- zinc-blende SiGe (F-43m), +1.8% shear strain between [110] and [001]: PBE0 calculated minimum direct energy gap 3.136 eV
- BiGeSbTe4 (P2), (001) in-plane biaxial strain of +2.4%: SevenNet-l3i5 (machine-learned potential) atomic volume 35 Å^3/atom
- AgAuNiPd (Cm): PBE mean density of states in a window of roughly ±0.2 eV centred on E_F 1.000 states/eV per atom, avg. Fermi velocity v_F 2.731 10⁵ m/s, spin polarization P close to the Fermi level -60.46 %, maximum site-projected spin moment 0.481 μB
- CGe5Si5Sn (Pm), -2% uniaxial deformation along [100]: PBEsol longest Sn bond length in the first coordination shell 2.213 Å, mean transverse strain ε_trans 0.481 %
- AlH4Li (P-43m), (110) in-plane biaxial strain of +1.5%: HSE06@PBE calculated minimum direct energy gap 6.467 eV
- InB3Sb4 (R3m): LDA formation enthalpy 0.4 eV per atom
- MoN2Ti (P-6m2): PBE atomic volume 10 Å^3/atom
- rock-salt LaN (Fm-3m), +4.5% shear strain between [110] and [001]: LAK strain energy E_s 9.356 meV atom⁻¹, shearing stress (τ) 3.481 GPa
- Li (Fm-3m): PBE B_0 14 GPa; vs lab value: Li (Im-3m): bulk modulus = 11.1 GPa (polycrystal, 295 K, ultrasonic pulse-echo)
- ZrTiN2 (P-6m2), -1.5% biaxial strain in the (0001) plane: LDA calculated electronic band gap 0.0 eV
- Ag4In2SnSb (Pmm2): MACE-MPA-0 (machine-learned potential) atomic volume 22 Å^3/atom
- Mo2TaTi (P4/mmm): PBEsol mean density of states in a window of roughly ±0.2 eV centred on E_F 1.208 states/eV per atom, avg. Fermi velocity v_F 4.602 10⁵ m/s, isotropically averaged Drude plasma energy 7.814 eV, Drude plasma frequency for light polarized in the basal plane 7.808 eV, intraband plasma frequency ω_p (E ∥ c) 7.827 eV, ρ × λ (directional average) 4.887 10⁻¹⁶ Ω m²
- Na2H8AsPO10 (Pm), at 9 GPa: LAK (remark: doubtful: the cell isn't fully relaxed) average electron effective mass 0.62 m_0
- CuPt-ordered In0.5Ga0.5As, (0001) in-plane biaxial strain of -2%: PBEsol calculated electronic band gap 0.0 eV; vs lab value: unstrained In0.5Ga0.5As (alloy, F-43m): band gap = 0.81 eV
- CO8Si3 (C2/m): WC (remark: doubtful: it includes the strain energy of another functional's geometry) formation enthalpy -1.8 eV per atom
- ordered Ca0.5Sr0.5ZrO3 (P4/mmm): PBEsol calculated minimum direct energy gap 3.568 eV